First-principles data

## MgHg$_2$S$_2$Se (I$\bar{4}$m2, #119)
HSE06 hybrid DFT results
calculated band gap: 1.2 eV

## WSSe (P$\bar{3}$m1, #164)
GW (G0W0 from PBE) results
calculated band gap: 1.1 eV
measured: WSSe (P3m1): optical gap 1.89 eV (film, 1 layer, 4 K, reflectance contrast and photoluminescence)

## AlGa$_3$B$_2$P$_6$ (P$\bar{6}$m2, #187)
PBE+D3(BJ) results
calculated band gap: 0.0 eV

## AgLuSe$_2$ (P2$_1$2$_1$2$_1$, #19)
r2SCAN+rVV10 results
calculated band gap: 1.6 eV

## MoW$_2$TaS$_8$ (P3m1, #156)
TPSS results
calculated band gap: 0.0 eV

## AlIn$_7$P$_2$As$_6$ (Pm, #6), at 4 GPa
r2SCAN+D4 results
calculated band gap: 0.7 eV

## Pb$_2$TlCsF$_6$ (R3, #146)
PBE0@PBE results
calculated band gap: 5.3 eV

## H$_3$Cu$_2$O$_3$Cl (R$\bar{3}$m, #166)
GGA-PBEsol results
calculated band gap: 0.0 eV

## SnPb$_2$O$_4$ (P4$_2$/mbc, #135), at 4 GPa
GGA-PBE results
calculated band gap: 2.1 eV

## ordered Sb$_2$S$_{1.5}$Te$_{1.5}$ (P2/m, #10)
DFT-LDA results
calculated band gap: 0.0 eV

## karelianite (V$_2$O$_3$), at 15 GPa
GGA-PBE results
calculated band gap: 0.0 eV
measured: V2O3 (monoclinic, C2/c) at ambient pressure: optical gap 0.66 eV (low-temperature insulating phase)

## In2YAlN4 (P3m1)
GW (G0W0 from PBE) results
calculated band gap: 1.2 eV